Simulation summary

SnSi4C5 (I-4m2, no. 119) by PET-MAD-S 1.6 (machine-learned potential) (remark: without LO-TO splitting) → highest-frequency Γ mode without LO–TO splitting 871 cm⁻¹
thortveitite-type scandium disilicate by PET-OMAD-S (machine-learned potential) → cell volume per atom 11.5 Å³/atom; vs expt.: volume 11.47 Å³/atom (diffraction)
SnS, sheet, on the lattice of PbS by DFT-PBE → EA 3.34 eV
WTeSe, two-dimensional crystal, biaxial in-plane strain ε = +2.25% by DFT-PBE → total energy per atom referenced to zero strain 12.47 meV atom⁻¹, mean in-plane stress (σ_xx + σ_yy)/2 (negative in compression) 2.528 N/m
Sn2GeSi3N8 (Pm, no. 6), uniaxial ε_[001] = -3.6%, ε_⊥ = 0 by HSE06@PBE → calculated energy gap 3.40 eV
HfAl (P-6m2, no. 187) by DFT-PBEsol → cell volume per atom 19.0 Å³/atom
B2AlAs3 (Imm2, no. 44) by DFT-PBE → orientationally averaged effective hole mass (harmonic average) 0.240 m_e
Ti3V2C2N3 (R3m, no. 160) by DFT-r2SCAN → cell volume per atom 9.3 Å³/atom
In3P2As (Cc, no. 9), ε_[001] = +0.5%, uniaxial by GFN1-xTB (tight binding) → total energy per atom referenced to zero strain 0.126 meV atom⁻¹, uniaxial stress σ (positive in tension) 0.302 GPa
MnCoPt2 (Pmmm, no. 47), ε_[100] = -3.6%, uniaxial by DFT (LDA) → density of states within about 0.4 eV of the Fermi energy 1.064 states/eV per atom, highest spin moment of any atom 3.193 μ_B
K2NiF4-type Ca2SiO4 (I4/mmm), -1% biaxial strain in the (110) plane by MACE-MPA-0 (machine-learned potential) → total energy per atom referenced to zero strain 2.688 meV atom⁻¹, average in-plane normal stress (+ tensile, − compressive) -4.038 GPa
boron nitride (Fmm2, no. 42) by HSE06@PBE → calculated energy gap 4.61 eV; vs expt.: BN (hexagonal, P63/mmc): band gap 6.4 eV (approximate)
CuBiSCl2 (Cmcm, no. 63), ε_[100] = +2%, uniaxial by DFT-r2SCAN → m_e* 0.44 m_e
Li2VNbO6 (Fm-3m, no. 225) by DFT-PBEsol → cell volume per atom 11.0 Å³/atom
MnO2 (Fd-3m), -1.5% biaxial strain in the (001) plane by DFT-PBEsol → cell volume per atom 10.6 Å³/atom; vs expt.: unstrained MnO2 (P42/mnm): volume 9.25 Å³/atom (diffraction)
Al5P4As (I-4m2) by DFT-PBE → ρ 2.594 g/cm³, mean nearest-neighbour (NN) spacing 2.397 Å, lattice parameter a 3.925 Å, c lattice constant 27.74 Å, mean bond length between the Al site and its 4 nearest neighbours 2.403 Å
TiVSi2 (R-3m, no. 166) by LAK → cell volume per atom 15.7 Å³/atom
SrTi3O6 (R32, no. 155) by MACE-MPA-0 (machine-learned potential) → cell volume per atom 11.6 Å³/atom
CaSnO2 (P4mm, no. 99), constrained to the PbSnO2 lattice by PBE+D3(BJ) → lowest zone-center optical phonon frequency (negative if imaginary) 154.7 cm⁻¹
GeSi3O8 (Cmmm, no. 65) by DFT-PBEsol → calculated energy gap 3.51 eV
Pb2TiSnO6 (I4mm, no. 107), at 6 GPa by PBE0 → calculated energy gap 4.33 eV
Pb6MgSe7 (R-3m, no. 166) by DFT-PBEsol → cell volume per atom 27.2 Å³/atom
InGaN2 (P3m1), +3.6% shear strain between [0001] and [1-100] by DFT (LDA) (remark: without LO-TO splitting) → highest-frequency Γ mode without LO–TO splitting 668 cm⁻¹
cadmium selenide (P6_3/mmc, no. 194) by PET-OMat-S (machine-learned potential) (remark: without LO-TO splitting) → highest-frequency Γ mode without LO–TO splitting 157 cm⁻¹